First-principles data

[r2SCAN+U] NiMg₂F₇ (P1̄, No. 2) (remark: the magnetic order is undecided): net spin moment = 0.0 μB per atom
[r²SCAN] Sr2CaTeO6 (Fm-3m): crystal density = 5.19 g/cm^3, energy relative to competing phases = 45 meV/atom, cohesive energy (E_coh) = 5.07 eV/atom
[GW (G0W0@r2SCAN)] PdKRb (F4̄3m, No. 216), start: r²SCAN: calculated band gap = 1.6 eV
[r²SCAN] ErLiS₂ (P6₃mc, No. 186) (remark: 4f moments left out): net spin moment = 0.0 μB per atom
[r²SCAN] BaN₆ (P2₁/m, No. 11): volume per atom = 16 Å3/atom
[GGA-PBE] VRb₂Cl₆ (I4/mmm, No. 139): E_f = -1.6 eV/atom
[GGA-PBE] LiH (P4₂/mnm, No. 136): volume per atom = 10 Å3/atom; vs lab value: LiH (Fm-3m): volume = 8.16 Å³/atom (diffraction)
[r2SCAN+rVV10] Ba2SrBi2 (P-3m1): crystal density = 5.86 g/cm^3, energy relative to competing phases = 49 meV/atom, cohesive energy (E_coh) = 3.41 eV/atom
[r²SCAN] Sr4NiCoFe2O12 (R3m): E_f = -2.1 eV/atom
[r²SCAN] Mn₂CoRb₂S₄ (C222, No. 21): E_f = -1.1 eV/atom
[r²SCAN] Sn₄Mn₆TiAs₂ (P6/mmm, No. 191): net spin moment = 0.0 μB per atom
[HSE06] V₂LuTl₃O₈ (P3̄m1, No. 164): calculated band gap = 4.0 eV